Simulation summary

We ran PET-OMAD-S (machine-learned potential) on Ti5Al2 (C2/m) (at 12 GPa) and found that its volume is 14.7 Å³/atom. Experiment gives LaAgOS (P4/nmm) a volume of 18.74 Å³/atom (diffraction). We ran PBEsol on LaAgOS (Cmme) and found that its volume is 18.9 Å³/atom. When Zr₆AlGa₂N₃ (No. 12) is calculated with HSEsol, the volume is 15.7 Å³/atom. When YCuZn4 (R3m) is calculated with WC, the volume is 15.9 Å³/atom. As measured, MgTe (P63mc) has a volume of 32.42 Å³/atom (diffraction). When wurtzite magnesium telluride is calculated with HSE06, the volume is 33.7 Å³/atom. We ran r2SCAN on Al₂TeSe₄ (No. 87) and found that its volume is 26.9 Å³/atom. We ran r2SCAN on Pt₃Au₆ZnHg₂ (No. 35) and found that its volume is 17.2 Å³/atom. We ran SOGGA on AlNbO₄ (aluminum niobate) (No. 109) and found that its volume is 10.2 Å³/atom. In experiments on V2C (Pbcn), the volume is 10.99 Å³/atom (diffraction). We ran PBEsol on epsilon-Fe2N-type divanadium carbide and found that its volume is 10.6 Å³/atom. We ran HSE06 on Mg₂YCo₂ (No. 139) and found that its volume is 20.2 Å³/atom. We ran r2SCAN+D3(BJ) on W₂SnS₃Se₃ (No. 8) (+0.8% equibiaxial strain in (001)) and found that its volume is 21.2 Å³/atom. We ran LDA on Sc₂Se₂Te (No. 71) and found that its volume is 24.9 Å³/atom. When stannite Cu₂CdSiTe₄ (No. 121) is calculated with MACE-MPA-0+D3(BJ) (machine-learned potential), the volume is 27.7 Å³/atom. In the lab, KAs (P212121) shows a volume of 34.11 Å³/atom (diffraction). When KAs (No. 63) is calculated with PBEsol, the volume is 31.1 Å³/atom. When Ti₃MoWAl (No. 139) is calculated with OFR2, the volume is 15.8 Å³/atom. We ran GFN1-xTB (tight binding) on Ga₇P₆Sb (No. 160) and found that its volume is 23.3 Å³/atom.